DFT results

Crystal, Symmetry, Case, Theory, Result, measured
Ag2 As1 Na1 O4, "I-42m, No. 121", -, MACE-MPA-0 (machine-learned potential), heat of formation -1.1 eV per atom, -
Cd4 S3 Te3 Zn2, "Cm, No. 8", -, PBEsol, heat of formation -0.5 eV per atom, -
LT-TiPtGe, -, "scandium at the platinum position, site fraction 1/8", HSE06, theoretical max. energy gap near E_F 0.674 eV; theoretical E_gap (HOMO-LUMO) 0.674 eV; net spin magnetic moment per cell 3 Bohr magnetons; maximum local spin moment 0.642 Bohr magnetons, -
MgLa2O4, Cmce, "(110) surface, 7.5 Å film", LDA, electron affinity χ 1.8 eV, -
ordered Cs0.25Rb0.75AuO, "Imm2, No. 44", -, HSE06, average distance from Cs to its 4 nearest neighbors 3.005 Å, -
In1 Sc1 Zr4, "Cmmm, No. 65", -, r²SCAN+SOC, density of states N(E) averaged over approximately E_F ± 0.2 eV 1.041 states/eV per atom, -
S1 Ti1, "P-6m2, No. 187", -, r2SCAN, atomic volume 15 Å³/atom, S1 Ti1 (R-3m): volume 14.86 Å³/atom (diffraction)
pyrochlore Eu2Sn2O7, -, -, PBEsol, density of states N(E) averaged over approximately E_F ± 0.4 eV 0.801 states/eV per atom; DOS spin polarization near E_F 99.88 %; maximum local spin moment 6.068 Bohr magnetons, -